Benchmark for K6HgS4 (P63mc)

Volume: calculated: HSEsol 29.37 Å³/atom; r2SCAN+rVV10 29.59 Å³/atom | measured: 29.95 Å³/atom (diffraction)